First-principles data

rock-salt ClNa
functional: PET-MAD-S 1.6 (machine-learned potential)
remark: without LO-TO splitting
highest Γ-point phonon frequency: 173 cm^-1
experiment: ClNa (Fm-3m): highest zone-centre phonon 164 cm⁻¹ (film, far-infrared transmission)

Ba₄O₁₂SnZr₃ [P4/mmm, no. 123], (001) plane strained biaxially by +1%
functional: MACE-MPA-0 (machine-learned potential)
remark: without LO-TO splitting
highest Γ-point phonon frequency: 722 cm^-1

ordered Cd₀.₅Zn₀.₅GeO₃ [R3, no. 146]
functional: SevenNet-l3i5 (machine-learned potential)
remark: without LO-TO splitting
highest Γ-point phonon frequency: 648 cm^-1

ordered In₀.₅Ga₀.₅P₀.₅Sb₀.₅ [P3m1, no. 156], (0001) plane strained biaxially by -2.4%
functional: MACE-MPA-0+D3(BJ) (machine-learned potential)
remark: without LO-TO splitting
highest Γ-point phonon frequency: 344 cm^-1

CdINZn [R3m, no. 160]
functional: SevenNet-0 (machine-learned potential)
remark: without LO-TO splitting
highest Γ-point phonon frequency: 292 cm^-1

ZrNBr, sheet, -1% biaxial strain in its plane
functional: SevenNet-l3i5+D3(BJ) (machine-learned potential)
remark: without LO-TO splitting
highest Γ-point phonon frequency: 640 cm^-1

ordered In₀.₅Al₀.₅P [P4̄m2, no. 115]
functional: DFT-LDA
remark: without LO-TO splitting
highest Γ-point phonon frequency: 420 cm^-1

ordered AgAl₀.₅Ga₀.₅Se₂ [I4̄, no. 82]
functional: PBEsol+D3(BJ)
remark: without LO-TO splitting
highest Γ-point phonon frequency: 357 cm^-1

3R-CuInO₂, (101̄0) plane strained biaxially by -0.5%
functional: PET-OMat-S (machine-learned potential)
remark: without LO-TO splitting
highest Γ-point phonon frequency: 635 cm^-1
experiment: unstrained CuInO2 (3-layer polytype, R-3m): highest zone-centre phonon 678 cm⁻¹ (powder, Raman)

O₂Sn [C222₁, no. 20]
functional: r2SCAN meta-GGA
remark: without LO-TO splitting
highest Γ-point phonon frequency: 948 cm^-1
experiment: O2Sn (rutile, P42/mnm): highest zone-centre phonon 782 cm⁻¹ (single crystal, B2g)

Al3B5Si [Amm2]
functional: PET-MAD-S 1.6 (machine-learned potential)
remark: without LO-TO splitting
highest Γ-point phonon frequency: 937 cm^-1

TeZn [P6₄22, no. 181], (0001) plane strained biaxially by +1.5%
functional: r2SCAN meta-GGA
remark: without LO-TO splitting
highest Γ-point phonon frequency: 186 cm^-1
experiment: unstrained TeZn (zinc blende, F-43m): highest zone-centre phonon 177 cm⁻¹ (single crystal, 300 K, off-resonance Raman)